We ran r2SCAN on tetragonal Mg-Zr-Cd compound MgZrCd (#129) and found that its volume per atom is 21.7 A^3/atom. We ran SevenNet-0 (machine-learned potential) on tetragonal Mn-Al-Zn compound Mn2AlZn (#123) and found that its E_f is -0.10 eV per atom. When tetragonal lanthanum rhodium thallium silicide LaRhTl4Si2 (#123) is calculated with HSE06, the lowest Γ-point phonon frequency excluding acoustic modes (imaginary reported as negative) is 31.53 1/cm. When tetragonal Bi2O2Se (#139) (uniaxial strain ε = -1.5% along [100]) is calculated with HSE06, the electron effective mass m* is 0.19 m_e. In the lab, unstrained Bi2O2Se (tetragonal anti-ThCr2Si2 type, I4/mmm) shows an electron mass of 0.17 m_e (single crystal, in the basal plane, Shubnikov-de Haas). When orthorhombic Au-Cu compound Au3Cu (#59) is calculated with PBEsol, the E_f is -0.01 eV per atom. In experiments on Au3Cu (phase not stated), the formation enthalpy is -16.1 kJ/mol (298 K). When tetragonal Fe-Tl-Al compound FeTlAl (#107) is calculated with PBEsol, the DOS within ~0.2 eV of E_F is 0.998 states/eV per atom, the Fermi-surface average of v_F is 1.902 10⁵ m/s, the spin polarization P close to the Fermi level is -61.70 %, the maximum atom-resolved spin moment is 1.364 μ_B, the K_u is 0.951 MJ/m³ and the orbital moment of the most magnetic element is 0.056 μ_B. We ran r2SCAN on trigonal strontium rhodium oxide SrRh2O6 (#162) and found that its spin polarization P close to the Fermi level is -92.30 % and its maximum atom-resolved spin moment is 0.992 μ_B. When tetragonal zirconium cobalt phosphide ZrCo2P2 (#139) is calculated with r2SCAN, the E_f is -0.91 eV per atom. We ran HSEsol on hexagonal Gd-Pt-Au-In compound Gd3Pt2AuIn3 (#189) (in the La3Pt2AuIn3 lattice) and found that its DOS within ~0.2 eV of E_F is 0.484 states/eV per atom, its spin polarization P close to the Fermi level is -11.68 % and its maximum atom-resolved spin moment is 7.195 μ_B. When tetragonal Li (#139) is calculated with BLYP, the elastic constant C13 is 12.48 GPa, the elastic constant C33 is 16.58 GPa, the elastic constant C44 is 11.29 GPa, the polycrystalline Poisson's ratio ν (Hill average) is 0.320, the isotropic aggregate V_P is 6.103 km s⁻¹ and the speed of sound (shear waves, polycrystal) is 3.140 km s⁻¹. In the lab, Li (Im-3m) shows a Poisson's ratio of 0.362 and a transverse speed of sound of 2820 m/s (at 12 MHz). In the lab, Li (phase not stated) shows a longitudinal speed of sound of 6030 m/s (83 K). When tetragonal W-Rh compound WRh3 (#139) is calculated with PBEsol, the speed of sound (shear waves, polycrystal) is 3.420 km s⁻¹ and the Debye temperature from elastic constants is 471.2 K. We ran LDA on orthorhombic Co-Sn-Al compound Co6Sn5Al (#65) (ferromagnetic) and found that its computed bandgap energy is 0.00 eV. When Rb2UBr6 (Fm-3m) is calculated with PBEsol (remark: doubtful), the DOS within ~0.2 eV of E_F is 1.116 states/eV per atom and the spin polarization P close to the Fermi level is 100 %. We ran MS-PBEl on rhombohedral Mn2Ba6N6O (#148) (remark: doubtful: it includes the strain energy of another functional's geometry) and found that its E_f is -0.87 eV per atom. When rhombohedral copper niobium vanadium oxide Cu2NbVO6 (#146) (uniaxial strain ε = -1.5% along [0001]) is calculated with EV93 (remark: doubtful), the electron effective mass m* is 2.26 m_e. When SrPdCuAsSb (P4/nmm) is calculated with PBEsol (remark: doubtful), the DOS within ~0.2 eV of E_F is 0.381 states/eV per atom. When orthorhombic tungsten molybdenum carbide WMoC (#29) is calculated with r2SCAN, the maximum distance from C to its first-shell neighbors is 2.132 Å. We ran TASK on rhombohedral Li2GeF6 (#146) and found that its computed minimum direct band gap is 9.051 eV. When a 2D sheet of GeSeTe is calculated with PBEsol+SOC (remark: doubtful), the workfunction is 5.11 eV. When tetragonal hafnium iron platinum silicide HfFePtSi2 (#119) is calculated with r2SCAN-L, the E_f is -0.59 eV per atom. We ran LDA on FeB-type MnB (#62) and found that its DOS within ~0.2 eV of E_F is 0.781 states/eV per atom, its spin polarization P close to the Fermi level is 29.13 % and its maximum atom-resolved spin moment is 1.588 μ_B. When monoclinic Mg-Cu-Ag-Zn compound MgCuAgZn6 (#8) ((010) biaxial strain, ε = +1.5%) is calculated with SevenNet-l3i5 (machine-learned potential), the strain-induced change in total energy is 1.171 meV atom⁻¹ and the mean in-plane stress (negative in compression) is 0.786 GPa. When triclinic barium copper cadmium telluride Ba2Cu2Cd2Te5 (#1) (P1 atomic arrangement with 56% mixed pairs) is calculated with PBEsol, the ρ is 6.305 g/cc, the mean nearest-neighbour (NN) spacing is 2.774 Å, the lattice constant a is 7.416 Å, the unit cell dimension b is 9.104 Å and the c is 11.16 Å. When orthorhombic MgSi2O5 (#63) (in the MgTi2O5 lattice) is calculated with HSE06, the computed minimum direct band gap is 4.789 eV.